tetragonal ordered PbSi1.5Ge0.5C2 (space group I-4m2)
functional: MACE-MPA-0 (machine-learned potential)
remark: doubtful: it relaxed to a cell whose proportions differ from the given one's by over 8%
incompressibility: 131 GPa

tetragonal Mn2V (space group I4/mmm)
functional: DFT-HSE06
electronic density of states near the Fermi level (within about 0.2 eV): 0.768 states/eV per atom
average band velocity magnitude at EF: 3.910 10⁵ m/s
shear modulus (VRH average): 154.8 GPa
E_VRH: 387.7 GPa
elastic constant C11: 505.6 GPa
elastic constant C12: 127.7 GPa

VTa (space group Cmmm), on the lattice of VMo
functional: DFT-HSE06
electronic density of states near the Fermi level (within about 0.2 eV): 1.226 states/eV per atom
average band velocity magnitude at EF: 5.208 10⁵ m/s

monoclinic ordered Cd0.25Zn0.75WO4 (space group P2), ε_biax = -1% in the (100) plane
functional: DFT-r2SCAN
maximum distance from O to its first-shell neighbors: 2.193 Å
strain component in the direction normal to (100): 0.887 %

monoclinic ordered La2Te0.5Se1.5S (space group Pm)
functional: r²SCAN+D3(BJ)
calculated energy gap: 1.77 eV

CdZnSnSe4 (space group I-4), +2% biaxial strain in the (001) plane
functional: DFT-r2SCAN
E_strain: 2.904 meV/atom
average in-plane stress (σxx + σyy)/2 (tensile > 0): 0.825 GPa

orthorhombic BiNa2Cs (space group Pmmn), [010] axis strained uniaxially by -1.5%
functional: DFT-PBEsol
electronic density of states near the Fermi level (within about 0.2 eV): 0.145 states/eV per atom
E_strain: 0.215 meV/atom
axial stress under uniaxial loading (tensile positive): -0.114 GPa

rhombohedral Ga2In5N3As4 (space group R3m)
functional: DFT-HSE06
calculated energy gap: 0.00 eV

Ta2WTi2C5 (space group P3m1), on the lattice of Ta2WMo2C5
functional: DFT-r2SCAN
electronic density of states near the Fermi level (within about 0.2 eV): 0.507 states/eV per atom

tetragonal SrTiO3 (space group I4/mcm), +2% uniaxial strain along [100]
functional: DFT-r2SCAN
remark: without LO-TO splitting
maximum zone-center phonon frequency (no LO-TO splitting): 827 cm^-1
experiment: unstrained SrTiO3 (cubic perovskite, Pm-3m): highest zone-centre phonon 546 cm⁻¹ (earlier experimental reports)

triclinic ordered CaBr3.5Cl0.5 (space group P1)
functional: DFT-r2SCAN
⟨dNN⟩ for Br: 2.663 Å

triclinic K3H3BrCl2I3 (space group P1)
functional: DFT (LDA)
electron band mass: 0.37 mₑ

Na3LiO2 (space group P-4m2)
functional: DFT-PBEsol
electron band mass: 0.37 mₑ

tetragonal Al2ZnNiCa (space group I4mm), lattice fixed to that of SrNiZnAl2
functional: PET-OMat-S (machine-learned potential)
remark: without LO-TO splitting
maximum zone-center phonon frequency (no LO-TO splitting): 283 cm^-1

rhombohedral PdBaH2 (space group R-3m)
functional: DFT-r2SCAN
mean atomic volume: 20.0 Å³ per atom

monoclinic PbHgS2 (space group Cm)
functional: DFT-HSE06
remark: without LO-TO splitting
maximum zone-center phonon frequency (no LO-TO splitting): 283 cm^-1

cubic SrBrCl (space group F-43m)
functional: DFT-r2SCAN
mean atomic volume: 31.2 Å³ per atom

monoclinic Ti2InTlO7 (space group C2)
functional: DFT-r2SCAN
harmonic mean of the directional hole effective masses: 1.323 mₑ
maximum zone-centre phonon frequency ω_max of the modelled cell: 862.5 cm^-1
mixing enthalpy with respect to C2/m In2Ti2O7 and C2/m Tl2Ti2O7: -0.946 meV/atom

GaAl6Sb7 (space group R3m)
functional: DFT-r2SCAN
electron band mass: 0.11 mₑ

Cs2MgPbSeS3 (space group Cm)
functional: DFT-r2SCAN
harmonic mean of the directional hole effective masses: 0.780 mₑ
maximum zone-centre phonon frequency ω_max of the modelled cell: 320.7 cm^-1
mixing enthalpy with respect to I-42m Cs2MgPbSe4 and I-42m Cs2MgPbS4: 2.109 meV/atom

tetragonal Hf3CO2 (space group I4/mmm)
functional: DFT-r2SCAN
electronic density of states near the Fermi level (within about 0.2 eV): 0.343 states/eV per atom
ωp (basal plane): 7.548 eV

tetragonal AlMg2AgSe4 (space group I-42m)
functional: PET-OMAD-S (machine-learned potential)
mean atomic volume: 25.1 Å³ per atom

LaYPdCu (space group Amm2)
functional: DFT-r2SCAN
bulk resistivity at room temperature: 38.1 μΩ cm

orthorhombic GaFe5 (space group Cmmm), ε_biax = -0.8% in the (001) plane
functional: DFT (LDA)
magnetization M: 1.81 μB per atom

triclinic Hf3STe3Se2 (space group P1)
functional: optB88-vdW
remark: doubtful: it includes the strain energy of another functional's geometry
mixing enthalpy with respect to R3 Hf3SSe5 and R3 Hf3STe5: 6.198 meV/atom

rhombohedral ordered In0.8Ga0.2P (space group R3m)
functional: DFT-PBEsol
harmonic mean of the directional hole effective masses: 0.131 mₑ
shear modulus (VRH average): 34.54 GPa
E_VRH: 88.81 GPa
elastic constant C11: 120.4 GPa
elastic constant C12: 45.09 GPa

rhombohedral ordered In0.5Ga0.5YN2 (space group R3m)
functional: DFT-r2SCAN
ΔHf: -0.90 eV per atom

monoclinic Ti4W (space group C2/m), lattice fixed to that of WMo4
functional: PET-OMAD-S (machine-learned potential)
remark: without LO-TO splitting
maximum zone-center phonon frequency (no LO-TO splitting): 250 cm^-1

tetragonal V2TaC3 (space group P4/nmm)
functional: DFT-PBEsol
calculated density: 9.185 g/cm^3
average nearest-neighbor distance ⟨dNN⟩: 2.054 Å
lattice constant a: 3.016 Å
lattice constant c: 12.67 Å
mean distance between the vanadium site and the 6 closest atoms: 2.109 Å

tetragonal AlZn2MgCa (space group I-4m2)
functional: DFT (LDA)
remark: doubtful: it includes the strain energy of another functional's geometry
ΔHf: -0.22 eV per atom

In3Al2P3As2 (space group Imm2), +2% biaxial strain in the (001) plane
functional: PET-MAD-S 1.6 (machine-learned potential)
E_strain: 5.643 meV/atom
average in-plane stress (σxx + σyy)/2 (tensile > 0): 1.817 GPa

rhombohedral SrBaNaO6I (space group R3)
functional: DFT-PBEsol
shear modulus (VRH average): 22.81 GPa
E_VRH: 59.16 GPa
elastic constant C11: 78.36 GPa
elastic constant C12: 23.83 GPa
elastic constant C13: 35.94 GPa